Calculated properties

r2SCAN+D3(BJ) predicts that beta-O (R-3m) (remark: doubtful) has a directionally averaged hole effective mass (harmonic mean) of 4.692 m_e.
hybrid DFT (HSE06) gives Ga$_4$Al$_2$PSb$_5$ (P3m1) (+1.5% uniaxial strain along [1-100]) a calculated energy gap of 0.34 eV.
MACE-MPA-0 (machine-learned potential) gives Ba2SnBi2 (Immm) (remark: without LO-TO splitting) a top zone-centre optical mode of 97 cm^-1.
DFT (PBEsol) gives ZnCu$_7$ (Fm-3m) a near-Fermi-level density of states (DOS, window half-width ≈ 0.2 eV) of 0.309 states/eV per atom, a polycrystalline shear modulus in the Voigt-Reuss-Hill approximation of 42.94 GPa, an E$_{VRH}$ of 118.0 GPa, a second-order elastic constant C$_{11}$ of 182.0 GPa, a second-order elastic constant C$_{12}$ of 144.6 GPa and a second-order elastic constant C$_{44}$ of 74.13 GPa.
When TiPdGe (Pnma) is measured, a = 6.371, b = 3.857, c = 7.537 Å (X-ray diffraction, on the paper's own axes). DFT (r2SCAN) gives TiPdGe (Pnma) a lattice constant a of 6.401 angstrom, a unit cell dimension b of 3.846 angstrom, a lattice constant c of 7.555 angstrom, a density of 8.105 g/cm3, a mean distance to the closest neighbouring atom of 2.524 angstrom and a d$_{min}$(Ti–first shell) of 2.656 angstrom.
r2SCAN+D3(BJ) predicts that HfZr2Se6 (P-31c) (+2% biaxial strain in the (0001) plane, other dimensions held) has a mean distance to the closest neighbouring atom of 2.685 angstrom, a d$_{min}$(Zr–first shell) of 2.707 angstrom and a d$_{max}$ from Zr to its first coordination shell of 2.707 angstrom.
DFT-LDA gives Hf3SSe2Te3 (P3m1) (+1.6% biaxial strain in the (0001) plane, other dimensions held) a near-Fermi-level density of states (DOS, window half-width ≈ 0.2 eV) of 0.226 states/eV per atom.
DFT (r2SCAN) predicts that TaMoSi$_2$C$_4$ (P3m1) (at 6 GPa) has a relative volume change of -2.548 %.
MACE-MPA-0 (machine-learned potential) gives ScSn$_2$TaO$_6$ (Fm-3m) a lowest optical-branch frequency at the BZ center (negative for an imaginary mode) of -183.1 cm^-1.
B1WC predicts that BaSr$_2$ZnTe$_4$ (P2/m) has a calculated lowest direct bandgap of 1.252 eV.
MACE-MPA-0 (machine-learned potential) gives Li$_4$CoSn$_2$S$_7$ (C2) (remark: without LO-TO splitting) a top zone-centre optical mode of 390 cm^-1.
ωB97X gives Au$_3$TeSe$_3$Br (R3m) a calculated energy gap of 5.51 eV.
Experiment gives unstrained Y2SiO5 (C2/c) an optical gap of 6.69 eV (8 K). CAM-B3LYP gives X2-Y$_2$SiO$_5$ (+1% biaxial strain in the (010) plane) a calculated lowest direct bandgap of 9.625 eV.
DFT (r2SCAN) predicts that Ag3InP2O8 (C2/m) (+3% biaxial strain in the (001) plane, other dimensions held) (remark: doubtful) has a directionally averaged hole effective mass (harmonic mean) of 3.890 m_e.
PET-OMat-S (machine-learned potential) predicts that ordered Ti$_2$GaSn$_{2.5}$Ge$_{0.5}$ (Cm) has an E$_f$ of -0.24 eV per atom.
r2SCAN+SOC gives La2SiO5 (C2/c) (-1.5% biaxial strain in the (001) plane) an electron band mass of 0.81 m_e.